Computed values

Q: What does r2SCAN+rVV10 give for EuZn2Sb2 (space group P-3m1, no. 164)?
A: The magnetic moment is 1.40 μB per atom.
In experiments on it, the saturation moment per atom is 1.44 μB (trigonal CaAl2Si2-type, single crystal, in a saturating field, 2 K, SQUID magnetometry).

Task: estimate the r2SCAN meta-GGA result for Hf3Te (space group I-4, no. 82).
Answer: N(EF) including spin-orbit coupling 0.59 per eV per atom

Q: What does r2SCAN+rVV10 give for BiSb2As (space group R3m)?
A: The N(EF) is 0.17 per eV per atom.

Q: What does r2SCAN meta-GGA give for Ca2Ag3GaAl4 (space group P-4m2)?
A: The mean net atomic charge of Ca from Bader analysis is 1.41 e, the mean net atomic charge of Ag from Bader analysis is -1.85 e, the mean net atomic charge of Ga from Bader analysis is -1.07 e and the mean net atomic charge of Al from Bader analysis is 0.95 e.